Computed values

We ran DFT-PBEsol on MgPdBi [F-43m] (remark: without LO-TO splitting) and found that its ω_max(Γ) is 203 cm^-1. When AgSn3 [P-6m2] is calculated with DFT-PBEsol (remark: without LO-TO splitting), the ω_max(Γ) is 129 cm^-1. When LaAg [Pm-3m] (on the lattice of ScAg) is calculated with DFT-PBEsol (remark: without LO-TO splitting), the ω_max(Γ) is 185 cm^-1. When PdNiSi4 [P4/mmm] is calculated with DFT-PBE (remark: without LO-TO splitting), the ω_max(Γ) is 345 cm^-1. We ran DFT-PBEsol on WAs [I4_1md] (remark: without LO-TO splitting) and found that its ω_max(Γ) is 280 cm^-1. When Sn2CuIn [P-6m2] is calculated with PET-OMAD-S (machine-learned potential) (remark: without LO-TO splitting), the ω_max(Γ) is 174 cm^-1. When Lu [P63/mmc] is calculated with PET-OMAD-S (machine-learned potential) (remark: without LO-TO splitting), the ω_max(Γ) is 112 cm^-1. We ran DFT-PBEsol on gallium [Cmce] (remark: without LO-TO splitting) and found that its ω_max(Γ) is 236 cm^-1. As measured, it has a highest zone-centre phonon of 246 cm⁻¹ (Raman scattering). We ran PET-OMAD-S (machine-learned potential) on TaWN [P4/nmm] (remark: without LO-TO splitting) and found that its ω_max(Γ) is 615 cm^-1. We ran DFT-PBEsol on half-Heusler TiPtSn (remark: without LO-TO splitting) and found that its ω_max(Γ) is 217 cm^-1. We ran DFT-r2SCAN on rutile osmium dioxide (+2% biaxial strain in the (001) plane) (remark: without LO-TO splitting) and found that its ω_max(Γ) is 673 cm^-1. In experiments on unstrained OsO2 (P42/mnm), the highest zone-centre phonon is 726 cm⁻¹ (single crystal, polarized Raman). When alpha-Sn [Fd-3m] (at 4 GPa) is calculated with PET-OMat-S (machine-learned potential) (remark: without LO-TO splitting), the ω_max(Γ) is 200 cm^-1. When Sn (alpha-Sn, diamond structure, Fd-3m) is measured, the highest zone-centre phonon is 197 cm⁻¹ (film, Raman spectroscopy).